Computed values

Cs2NaBiCl6 (Fm-3m, No. 225) was studied in PBEsol, where its cell parameter a equals 10.809 Å. When Cs2NaBiCl6 (Fm-3m) is measured, a = 10.839 Å (cubic double perovskite, single crystal, 300 K, X-ray diffraction).
CsCdAuS2 (Cmme) was studied in PBEsol, where its mean atomic volume equals 27.4 Å^3/atom. In the lab, it shows a volume of 27.93 Å³/atom (diffraction).
Sr2YTaO6 (P2_1/c, No. 14) was studied in r2SCAN+rVV10, corrected for spin-orbit coupling, where its calculated bandgap energy equals 4.38 eV. As measured, Sr2YTaO6 (P21/c) has a band gap of 4.7 eV (powder, diffuse reflectance).
Within r2SCAN+U+rVV10, blue vitriol (CuSO4·5H2O) is found to have a magnetic moment of 0.05 Bohr magnetons per atom.
Within rVV10, C14 TiMn2 is found to have a mean atomic volume of 12.8 Å^3/atom. Experimentally, TiMn2 (P63/mmc) has a volume of 13.38 Å³/atom (diffraction).
Bi2CdS4 (C2/m) was studied in PBEsol, where its mean atomic volume equals 23.9 Å^3/atom.
KSi2P3 (C2/c, No. 15) was studied in SCAN, where its mean atomic volume equals 22.4 Å^3/atom. Measurements on KSi2P3 (C2/c) find a volume of 22.44 Å³/atom (296 K, diffraction).
Within HSE06+D3, Zn3In2S6 (P3m1) is found to have a calculated bandgap energy of 1.04 eV. When Zn3In2S6 (P3m1) is measured, the band gap is 2.8 eV (optical absorption).
Y2Mo4O15 (P21/c) was studied in HSE06, where its calculated bandgap energy equals 4.94 eV. In experiments on it, the optical gap is 3.5 eV (roughly, from a Tauc plot for an indirect gap, at an unstated temperature, by diffuse reflectance, on a powder).
Within PET-OMATPES (a learned potential that was trained on r2SCAN), at its own relaxed structure and not DFT's, A15 Ti3Au is found to have a formation energy from the elements of -0.39 eV per atom.
Within RPBE, pyrite-type RhSe2 (Pa-3) is found to have a formation energy from the elements of -0.28 eV per atom.
neighborite (NaMgF3) was studied in revPBE+D3, where its mean atomic volume equals 11.6 Å^3/atom. As measured, it has a volume of 11.21 Å³/atom (200 K, diffraction).
Within vdW-DF-cx, FePS3 (C2/m) is found to have a magnetic moment of 0.00 Bohr magnetons per atom.
KEuSiS4 (P2_1, No. 4) was studied in LAK, where its magnetic moment equals 0.86 Bohr magnetons per atom.
Ba5(BO3)3F (Pnma, No. 62) was studied in r2SCAN+D4, where its cell parameter a equals 7.600 Å, its lattice constant b equals 14.773 Å and its c-axis lattice parameter equals 10.286 Å. Experimentally, Ba5(BO3)3F (Pnma) has a = 7.608, b = 14.83, c = 10.287 Å (orthorhombic, Sr5(BO3)3F type, Pnma setting, X-ray diffraction, on the paper's own axes).
Within r2SCAN+D3, ZrS3 (P2_1/m, No. 11) (remark: without LO-TO splitting) is found to have a highest-frequency Γ mode without LO–TO splitting of 541 cm-1. When it is measured, the highest zone-centre phonon is 530 cm⁻¹ (ZrSe3 type, Ag mode, S-S pair stretch, Raman).
Tl2SeO4 (Pnma, No. 62) was studied in r2SCAN+D4, where its mean atomic volume equals 18.4 Å^3/atom. When it is measured, the volume is 18.84 Å³/atom (291 K, diffraction).
Within PBE+D3, hexagonal FeGe (P6/mmm, No. 191) is found to have a formation energy from the elements of -0.17 eV per atom.
Within r2SCAN+D3, Au (Fm-3m, No. 225) is found to have an elastic modulus C33 of 182 GPa, an elastic modulus C44 of 31.6 GPa and an elastic modulus C66 of 31.6 GPa. Experiment gives Au (Fm-3m) a C44 of 42 GPa (fcc).
Within HSE06+D3, herzenbergite (SnS) is found to have a Θ_D of 266 K. When it is measured, the Debye temperature is 270 K (orthorhombic, 80 K).
BaMn2P2 (I4/mmm) was studied in vdW-DF2, where its B_0 equals 49 GPa.
Within G0W0 from r2SCAN, plus r2SCAN's shift by spin-orbit coupling, rocksalt LiBr (Fm-3m, No. 225) (using the r²SCAN-relaxed structure) is found to have a calculated minimum direct band gap of 7.59 eV. Experiment gives LiBr (Fm-3m) a band gap of 7.6 eV (NaCl structure).
Within r2SCAN-L, Ag2Nb(S2)(P2S6) (Pnma, No. 62) is found to have a formation energy from the elements of -0.46 eV per atom.
marcasite FeTe2 (Pnnm) was studied in HSE06, where its calculated minimum direct band gap equals 1.68 eV.
Within HISS, CsVO3 (Pbcm, No. 57) (using the r²SCAN-relaxed structure) is found to have a calculated bandgap energy of 5.44 eV. In the lab, it shows an optical gap of 3.4 eV (approximate absorption edge).
wurtzite ZnO (P63mc) was studied in vdW-DF3-opt2 (remark: without LO-TO splitting), where its highest-frequency Γ mode without LO–TO splitting equals 525 cm-1. Measurements on ZnO (P63mc) find a highest zone-centre phonon of 551.7 cm⁻¹ (single crystal, 10 K, inelastic neutron scattering).
cubic BAs (F-43m) was studied in r2SCAN+D4, where its polycrystalline shear modulus G equals 139 GPa, its Young's modulus of a randomly oriented polycrystal equals 316 GPa, its Poisson's ratio of a randomly oriented polycrystal equals 0.134, its elastic modulus C11 equals 294 GPa, its elastic modulus C12 equals 68.9 GPa and its elastic modulus C13 equals 68.9 GPa. Measurements on BAs (F-43m) find a shear modulus of 128 GPa (zinc blende, single crystal, from measured elastic constants), a Young's modulus of 388 GPa (cubic, single crystal), a Poisson's ratio of 0.22 (cubic), a C11 of 285 GPa (zinc blende, single crystal, surface acoustic waves and picosecond ultrasonics) and a C12 of 76 GPa (single crystal, 295 K, picosecond interferometry).
EuOs4Sb12 (Im-3) was studied in r2SCAN0, where its Θ_D equals 311 K. Experimentally, it has a Debye temperature of 304 K (filled skutterudite, single crystal, calorimetric, with separate Einstein mode).
Ca2Fe2O5 (Pnma) was studied in PBEsol, where its local spin moment on Fe equals 3.38 μ_B. In the lab, Ca2Fe2O5 (Pnma) shows an ordered moment of 4.5 μB (for Fe, 4.2 K).
Within B3LYP, cubic Li2S is found to have a mean atomic volume of 15.6 Å^3/atom. Experimentally, it has a volume of 15.62 Å³/atom (diffraction).
Mn5Si3O12 (Ia-3d, No. 230) was studied in r2SCAN0, where its magnetic moment equals 1.15 Bohr magnetons per atom.
Within optB88-vdW, Tl2Cd2(SO4)3 (P213) is found to have a cell parameter a of 10.382 Å. In the lab, Tl2Cd2(SO4)3 (P213) shows a = 10.421 Å (295 K, diffraction).